## MgCd2Hg3Se6 (P3m1, trigonal), +3% strain applied along the [1-100] axis
PET-OMat-S (machine-learned potential) results
average volume per atom: 30.1 Å^3/atom

## Fe3Co2Ni (P4/mmm), -0.5% biaxial strain in the (100) plane
EAM (force field) results
average volume per atom: 11.4 Å^3/atom

## AsF5 (I4/m)
PBE+D3(BJ) results
average volume per atom: 13.7 Å^3/atom
measured: AsF5 (P63/mmc): volume 15.42 Å³/atom (diffraction)

## HfCl4 (P2/c, monoclinic), +2% strain applied along the [100] axis
PBE+D3(BJ) results
average volume per atom: 27.5 Å^3/atom
measured: unstrained HfCl4 (P2/c): volume 27.35 Å³/atom (diffraction)

## ordered Hf0.25Ti0.75N (P4/mmm, tetragonal), biaxially strained by +0.5% in the (001) plane
GGA-PBE results
average volume per atom: 10.3 Å^3/atom

## TlCuO (Cmme, orthorhombic)
SevenNet-0 (machine-learned potential) results
remark: doubtful: it relaxed to a cell whose proportions differ from the given one's by over 8%
average volume per atom: 20.1 Å^3/atom

## trigonal Se (P3221, trigonal), biaxially strained by +0.5% in the (0001) plane
r2SCAN+rVV10 results
average volume per atom: 27.0 Å^3/atom
measured: unstrained Se (P3221): volume 27.10 Å³/atom (diffraction)

## W3MoS6Se2 (Imm2), +1% biaxial strain in the (010) plane
PET-MAD-S 1.6+D3(BJ) (machine-learned potential) results
average volume per atom: 18.9 Å^3/atom

## beta-PtO2 (Pnnm), +1.2% biaxial strain in the (001) plane
GGA-PBE results
average volume per atom: 11.3 Å^3/atom

## ordered Ga0.5Al0.5As0.5Sb0.5 (P3m1, trigonal)
optB88-vdW results
average volume per atom: 26.9 Å^3/atom

## K2SrCo2F8 (R-3m, rhombohedral)
PBE+U results
average volume per atom: 17.5 Å^3/atom

## TiVCo2Si2 (Pmc21, orthorhombic), +2.4% strain applied along the [001] axis
GGA-PBE results
average volume per atom: 12.7 Å^3/atom

## ZrSiO4 (Cmc21)
MACE-MPA-0 (machine-learned potential) results
average volume per atom: 24.2 Å^3/atom
measured: ZrSiO4 (I41/amd): volume 10.94 Å³/atom (diffraction)

## fcc Au
GGA-PBE results
average volume per atom: 17.9 Å^3/atom
measured: volume 16.88 Å³/atom (293 K, diffraction)

## InY2AlN4 (P3m1), +1% biaxial strain in the (0001) plane
GGA-PBEsol results
average volume per atom: 15.5 Å^3/atom

## ordered W0.6Mo0.4N (P-6m2, hexagonal), +0.8% strain applied along the [11-20] axis
PET-MAD-S 1.6 (machine-learned potential) results
average volume per atom: 10.2 Å^3/atom

## ordered In0.8Al0.2Sb (Cm, monoclinic)
GGA-PBE results
average volume per atom: 35.1 Å^3/atom

## ordered Sn0.75Ge0.25O2 (P2, monoclinic), +1% strain applied along the [010] axis
GGA-PBEsol results
average volume per atom: 11.3 Å^3/atom

## PtHgSeTe (P4/mmm, tetragonal)
r²SCAN results
average volume per atom: 22.4 Å^3/atom

## Ga2AlP3 (P3m1)
CHGNet 0.3.0 (machine-learned potential) results
average volume per atom: 20.9 Å^3/atom

## antifluorite Mg2Ge (Fm-3m)
PET-OMAD-S (machine-learned potential) results
average volume per atom: 21.4 Å^3/atom

## Re3Mn3In2C2 (P-4m2, tetragonal)
r²SCAN results
remark: not the ground state; doubtful
average volume per atom: 13.9 Å^3/atom

## Ba4SbNbS8 (C2/m, monoclinic)
r²SCAN results
average volume per atom: 27.9 Å^3/atom

## ordered Ge2.5Si0.5N4 (R-3m, rhombohedral), biaxially strained by +2% in the (10-10) plane
GGA-PBEsol results
average volume per atom: 10.0 Å^3/atom

## ordered Zr0.5Ti0.5O2 (P-4m2, tetragonal)
MACE-MPA-0 (machine-learned potential) results
average volume per atom: 11.1 Å^3/atom

## PtNiGeSi (Pm)
GGA-PBE results
average volume per atom: 14.6 Å^3/atom

## MnS (Cmc21, orthorhombic)
GGA-PBEsol results
average volume per atom: 19.4 Å^3/atom
measured: MnS (F-43m): volume 21.95 Å³/atom (diffraction)

## KCu4O3 (P4/mmm, tetragonal)
GGA-PBEsol results
average volume per atom: 13.3 Å^3/atom

## WMoSi4 (Cmmm)
GGA-PBE results
average volume per atom: 13.6 Å^3/atom

## TaMoN (P4/nmm, tetragonal)
GGA-PBEsol results
average volume per atom: 12.2 Å^3/atom
measured: volume 12.34 Å³/atom (diffraction)

## ordered VSi0.75Ge0.25 (Pmmm, orthorhombic)
GGA-PBEsol results
average volume per atom: 13.1 Å^3/atom

## YPt3B (Pm-3m, cubic)
GGA-PBE results
average volume per atom: 16.3 Å^3/atom